## MnRu3 (P4/mmm, no. 123)
PBE results
density: 11.06 g/cm³
mean distance to the nearest neighbour: 2.646 Å
lattice constant a: 2.685 Å
lattice constant c: 7.458 Å
mean distance from the Ru site to its 12 nearest neighbours: 2.675 Å

## Ta2O5 (Pmmn, no. 59)
PBE results
density: 7.399 g/cm³
mean distance to the nearest neighbour: 1.923 Å
lattice constant a: 3.870 Å
lattice constant b: 13.13 Å
lattice constant c: 3.905 Å
shortest distance from Ta to another atom: 1.885 Å
expt.: Ta2O5 (rhombic): density 8.2 g/cm³

## Na2InAlCl6 (P4/mmm)
PBEsol results
density: 2.404 g/cm³
mean distance to the nearest neighbour: 2.682 Å
lattice constant a: 5.223 Å
lattice constant c: 10.14 Å
mean distance from the In site to its 6 nearest neighbours: 2.673 Å

## SnHf3Ge4 (P-43m, no. 215)
PBEsol results
density: 6.961 g/cm³
mean distance to the nearest neighbour: 2.629 Å
lattice constant a: 6.085 Å
mean distance from the Hf site to its 4 nearest neighbours: 2.624 Å

## NaAg2SbTe4 (I-42m, no. 121)
PBEsol results
density: 5.270 g/cm³
mean distance to the nearest neighbour: 2.790 Å
lattice constant a: 6.836 Å
lattice constant c: 11.74 Å
mean distance from the Na site to its 4 nearest neighbours: 3.095 Å

## Pd2GaSb (Pmn21, no. 31)
PBEsol results
density: 9.630 g/cm³
mean distance to the nearest neighbour: 2.571 Å
lattice constant a: 3.735 Å
lattice constant b: 5.991 Å
lattice constant c: 6.232 Å
mean distance from the Pd site to its 10 nearest neighbours: 2.805 Å

## Ag3Li3Ga2 (P-6m2, no. 187)
PBEsol results
density: 6.453 g/cm³
mean distance to the nearest neighbour: 2.772 Å
lattice constant a: 5.666 Å
lattice constant c: 4.479 Å
mean distance from the Li site to its 12 nearest neighbours: 2.803 Å

## HfSi7C8 (Pm)
r²SCAN results
density: 4.446 g/cm³
mean distance to the nearest neighbour: 1.895 Å
lattice constant a: 5.449 Å
lattice constant b: 3.135 Å
lattice constant c: 10.30 Å
β of the conventional cell: 90.35 °

## Sb (Pm-3m, no. 221)
PBE results
density: 6.685 g/cm³
mean distance to the nearest neighbour: 3.116 Å
lattice constant a: 3.116 Å
shortest distance from Sb to another atom: 3.116 Å
expt.: a = 3.16 Å (diffraction); Sb (R-3m): density 6.69 g/cm³ (300 K)

## Ge2BiGaTe5 (R3m, no. 160)
rev-vdW-DF2 results
density: 6.648 g/cm³
mean distance to the nearest neighbour: 2.912 Å
lattice constant a: 4.191 Å
lattice constant c: 52.32 Å
mean distance from the Ga site to its 6 nearest neighbours: 2.942 Å

## Ti2RuCu (P4mm, no. 99)
PBEsol results
density: 7.688 g/cm³
mean distance to the nearest neighbour: 2.563 Å
lattice constant a: 3.138 Å
lattice constant c: 5.712 Å
mean distance from the Ru site to its 14 nearest neighbours: 2.797 Å

## CsCl-type IrAl
PBE results
density: 13.23 g/cm³
mean distance to the nearest neighbour: 2.614 Å
lattice constant a: 3.018 Å
mean distance from the Ir site to its 8 nearest neighbours: 2.614 Å
expt.: density 13.709 g/cm³ (X-ray), a = 2.983 Å (CsCl type)